Simulation summary

Crystal, Symmetry, Case, Functional, Remark, Result, experimental value
Al4Au3IrLa2, P-4m2, "Ir_Al^0 (site 1 of 3), 30-atom cell, from the pure elements", GGA-PBEsol, -, defect formation energy 1.8 eV, -
Ir4Co3Ru2, Imm2, -, PET-OMat-S (machine-learned potential), -, ΔHf 0.1 eV per atom, -
Sc2Se4Zn, Fd-3m, -, r2SCAN meta-GGA, -, ρ_calc 4.691 g/cc; mean nearest-neighbour distance 2.535 angstrom; lattice parameter along the a axis 11.01 angstrom; mean Zn–neighbor distance (4 nearest neighbors) 2.467 angstrom, a = 10.942 Å (powder XRD)
HfN6Ti4Zr, Cm, -, r2SCAN meta-GGA, -, ΔHf -2.0 eV per atom, -
TiTa2Nb6, C2/m, -, PET-MAD-S 1.6 (machine-learned potential), -, G_Hill 19.67 GPa; Hill Young's modulus EH 55.92 GPa; Poisson's ratio (Hill) 0.421; aggregate compressional wave velocity VP 3.831 km s⁻¹; transverse sound velocity vt of the polycrystalline aggregate 1.413 km s⁻¹; elastic-constant Debye temperature TD 181.8 K, -
InPd5Se, P4/mmm, -, PBEsol+DMFT, -, highest long-lived on-site d-electron moment in the paramagnetic (PM) phase 0.033 μB; maximum instantaneous local moment of a d shell 0.722 μB; effective mass enhancement 1.059, -
CMo2Si2Sr, P4/mmm, "H_i^0, 24-atom cell", GGA-PBEsol, -, density of states N(E) averaged over approximately EF ± 0.4 eV 0.468 states/eV per atom, -
Au2BiIn2Sb, P-4m2, "Va_In^0 (site 2 of 2), 24-atom cell, from the pure elements", GGA-PBEsol, -, defect formation energy 1.1 eV, -
AlB4CrFe2, Pmmm, "Ga_Al, 1 in 4", HSE12s, -, density of states N(E) averaged over approximately EF ± 0.4 eV 0.193 states/eV per atom; spin polarization ratio near the Fermi energy -6.95 %; cell spin magnetic moment 26.09 μB; max. atomic spin moment ms 2.468 μB, -
(100)-oriented CuMg2Sc surface, I4/mmm, 6.7 Å film, HSE06 hybrid DFT, -, calculated band gap Eg 0.0 eV, -
(110)-oriented CuMo surface, P4/mmm, 3.6 Å film, optB86b-vdW, -, density of states N(E) averaged over approximately EF ± 0.2 eV 0.645 states/eV per atom, -
(010)-oriented Co3Fe4Ni2Pt surface, Amm2, 5.4 Å film, HISS, -, WF 4.3 eV, -
(100)-oriented HfN2Ti surface, C2/m, 9.3 Å film, r2SCAN meta-GGA, -, surface energy σ 2.8 J m-2, -
F5FrMnRb, Pmmm, -, r2SCAN meta-GGA, -, calculated largest gap near EF 1.712 eV; calculated occupied-unoccupied gap 1.712 eV, -
O4Sn3, P2_1/c, "Te_Sn (3-fold site), 1 in 12", HSE06 hybrid DFT, doubtful: it includes the strain energy of another functional's geometry, substitutional energy 3.0 eV, -
B4 MgSe, -, "Si_Se, 1 in 36", DFT-LDA, -, calculated largest gap near EF 0.964 eV; calculated occupied-unoccupied gap 0.000 eV, "undoped MgSe (zincblende, F-43m): band gap = 4.0 eV"
Cd2K2Rb2SiSn, Amm2, -, PET-OMat-S (machine-learned potential), -, ΔHf -0.1 eV per atom, -
Ca2Mg3Y, P4/mmm, -, r2SCAN+D3(BJ), -, density of states N(E) averaged over approximately EF ± 0.2 eV 0.918 states/eV per atom, -
Ba3NiO4, R-3c, -, r2SCAN meta-GGA, -, total magnetic moment per atom 0.2 μB per atom, -
Ga2Te5, C2/m, "Va_Ga^0, 35-atom cell", r2SCAN+D3(BJ), -, average displacement of first-nearest-neighbor atoms away from the defect site -0.400 angstrom; maximum displacement of a host atom from its unrelaxed position 1.349 angstrom, -
MoSn2O6, P42/mnm, "S substituting for O (site 1 of 2), 1 in 24", r2SCAN+D3(BJ), -, cell spin magnetic moment 8 μB; max. atomic spin moment ms 1.301 μB, -
HfZr4C5, I4/mmm, "(110) surface, 9.3 Å film", r2SCAN meta-GGA, -, mean nearest-neighbour distance 2.291 angstrom; film thickness (nucleus to nucleus) 7.005 angstrom; shortest interatomic distance 2.221 angstrom, -
Au4Ba7Ca4Zr, Cm, middle pair, HSE06 hybrid DFT, -, density of states N(E) averaged over approximately EF ± 0.4 eV 0.834 states/eV per atom, -
Co4Si5, P2_1/m, "Ir_Co (site 2 of 4), 1 in 16", GGA-PBEsol, -, density of states N(E) averaged over approximately EF ± 0.4 eV 0.387 states/eV per atom, -